DFT results

| Crystal | Symmetry | Case | Theory | Remark | Result | experimental value |
|---|---|---|---|---|---|---|
| Ti2MoPd | P4/mmm | - | DFT (PBEsol) | - | elastic constant C13 117.5 GPa; elastic constant C33 297.2 GPa; elastic constant C44 41.32 GPa; direction-averaged ω_p 4.243 eV; free-carrier plasma energy in the ab plane 4.472 eV; Drude plasma energy ħω_p along the c axis 3.745 eV | - |
| FrAg₃S₂ (francium silver sulfide) | P3̄m1, trigonal | - | DFT (r2SCAN) | - | harmonic average of the effective mass of holes over crystal directions 0.642 m₀ | - |
| Ba-Ir-Ni-Ga compound BaIrNiGa | R3m, rhombohedral | - | hybrid DFT (HSE06) | - | atomic volume 22.4 A^3/atom | - |
| Al₂BPAs₂ | P3m1, trigonal | - | DFT (PBEsol) | - | enthalpy of formation -0.09 eV/atom | - |
| MgZn₃S₂Se₂ | R3m, rhombohedral | ε_[0001] = -0.5%, uniaxial | DFT (r2SCAN) | - | low-frequency dielectric constant 8.5 | - |
| Zn₂Si₂SbAs₃ | C2, monoclinic | - | DFT (PBEsol) | - | atomic volume 22.6 A^3/atom | - |
| Mg-Zr compound Mg₃Zr | Cmmm, orthorhombic | - | DFT (PBEsol) | - | enthalpy of formation 0.07 eV/atom | - |
| Sr-Ti-Pt compound SrTiPt | P4/nmm, tetragonal | - | DFT (r2SCAN) | - | enthalpy of formation -0.73 eV/atom | - |
| AlNO4 | P21 | - | hybrid DFT (HSE06) | - | enthalpy of formation -1.00 eV/atom | - |
| Hg₂Zn₄Se₃Te₃ | P3m1, trigonal | - | OFR2 | - | atomic volume 27.2 A^3/atom | - |
| PbSn₂ZnS₄ (lead tin zinc sulfide) | Cm, monoclinic | - | HSEsol | - | bulk modulus 34 GPa | - |
| TiZrSnS₆ (titanium zirconium tin sulfide) | Cm, monoclinic | under biaxial strain of +0.8% in the (001) plane | HSE06+D3(BJ) | - | atomic volume 20.9 A^3/atom | - |
| Ti₂CuB₂ (titanium copper boride) | P4/mbm, tetragonal | - | SevenNet-0 (machine-learned potential) | - | atomic volume 10.9 A^3/atom | - |
| ZrTa₂C (zirconium tantalum carbide) | C2/m, monoclinic | - | hybrid DFT (HSE06) | - | atomic volume 16.2 A^3/atom | - |
| Mg₂AlB₆ (magnesium aluminum boride) | R3̄m, rhombohedral | - | rSCAN | - | near-Fermi-level density of states (DOS, window half-width ≈ 0.4 eV) 0.158 states/eV per atom | - |
| NaYSSe | R3m, rhombohedral | - | DFT (PBEsol) | - | wavenumber of the lowest-lying optical phonon at the Brillouin zone centre (negative if imaginary) 123.5 cm-1; mean clamped-ion dielectric constant 5.840; lattice thermal conductivity (κ_xx + κ_yy + κ_zz)/3 at 300 K 3.596 W/m·K; lattice thermal conductivity perpendicular to the c axis at 300 K 4.673 W/m·K; lattice thermal conductivity parallel to c (300 K) 1.442 W/m·K; isotropic average of the lattice thermal conductivity tensor at 300 K in the absence of isotopic disorder 3.646 W/m·K | - |
| HfPdNi₂Ge₂ (hafnium palladium nickel germanide) | P4mm, tetragonal | under biaxial strain of +1% in the (001) plane | hybrid DFT (HSE06) | - | computed VBM–CBM gap 0.00 eV | - |
| CdCN₂ | I4̄2d, tetragonal | under biaxial strain of +1.5% in the (100) plane | PET-OMAD-S+D3(BJ) (machine-learned potential) | - | atomic volume 15.7 A^3/atom | unstrained CdCN2 (R-3m): volume = 13.10 Å³/atom (diffraction) |
| Hf₂SnVO₈ (hafnium tin vanadium oxide) | Cmm2, orthorhombic | - | hybrid DFT (HSE06) | doubtful | harmonic average of the effective mass of holes over crystal directions 2.228 m₀ | - |
| Ag₂CdSiSe₄ | I4̄2m, tetragonal | ε_[001] = -0.5%, uniaxial | DFT (PBEsol) | - | E_strained − E_unstrained 0.057 meV atom⁻¹; axial stress under uniaxial loading (tensile positive) -0.144 GPa | - |
| CaMg2NSb | P4/mmm | - | DFT (r2SCAN) | - | electron effective mass m* 0.10 m₀ | - |
| TiWS₃Se | P3m1, trigonal | - | RPA@r2SCAN | - | enthalpy of formation -1.06 eV/atom | - |
| PbAs₂Te₄ | R3̄m, rhombohedral | - | optB88-vdW | without LO-TO splitting | highest Γ-point phonon frequency 177 cm-1 | - |
| AgTlTe | P4/nmm | - | B1WC | - | computed VBM–CBM gap 1.14 eV | - |